Calculated properties

Task: estimate the LDA (VWN) result for CuMo3 [R-3m] (remark: doubtful).
Answer: average band velocity magnitude at E$_F$ 4.151 10⁵ m/s

Task: estimate the PBEsol result for GeCO4 [P2] (on the lattice of SiCO4).
Answer: calculated minimum vertical band gap 4.048 eV

Task: estimate the PBE+D3(BJ) result for As$_2$S$_3$ [C2/m].
Answer: atomic volume 20.5 Å³ per atom
In experiments on As2S3 (P21/c), the volume is 23.38 Å³/atom (diffraction).

Q: What does BLYP give for SrAlGe [P-6m2] (remark: doubtful: it includes the strain energy of another functional's geometry)?
A: The formation energy from the elements is -0.52 eV per atom.

Q: What does PBE+D3(BJ) give for CuAlO$_2$ [P4/mmm]?
A: The density of electronic states g(E) within roughly 0.2 eV on either side of the Fermi level is 0.263 states/eV per atom and the average band velocity magnitude at E$_F$ is 1.795 10⁵ m/s.

Q: What does WC give for LaFeAl$_2$O$_6$ [I-42m] (remark: not the ground state)?
A: The electron effective mass is 2.03 m₀.

Task: estimate the PET-OMAD-S (machine-learned potential) result for MgCdSe$_2$ [P3m1].
Answer: atomic volume 27.2 Å³ per atom

Q: What does PBE give for fluorite-type AuIn$_2$?
A: The density of electronic states g(E) within roughly 0.2 eV on either side of the Fermi level is 0.354 states/eV per atom, the average band velocity magnitude at E$_F$ is 11.50 10⁵ m/s, the arithmetic mean of the Voigt and Reuss shear moduli is 18.34 GPa, the aggregate Young's modulus Y (VRH) is 49.51 GPa, the elastic stiffness coefficient c$_{11}$ is 76.36 GPa and the elastic stiffness coefficient c$_{12}$ is 44.24 GPa.

Q: What does PBE give for Hf$_2$VTiN$_4$ [Cmmm]?
A: The atomic volume is 10.7 Å³ per atom.

Task: estimate the r²SCAN result for a 2D sheet of TiPt$_2$S$_2$Se$_4$ (uniaxially strained by +1% along a shortest lattice vector) (remark: doubtful).
Answer: E$_{vac}$ − E$_{CBM}$ 4.98 eV

Task: estimate the PBEsol result for VWCN [P3m1].
Answer: lowest q = 0 optical phonon frequency ν$_{opt}$ (minus sign if imaginary) 248.8 cm-1

Q: What does PET-OMAD-S (machine-learned potential) give for NaLiSn$_4$As$_4$ [P2/m] (-1.6% isotropic strain within the (001) plane)?
A: The atomic volume is 23.7 Å³ per atom.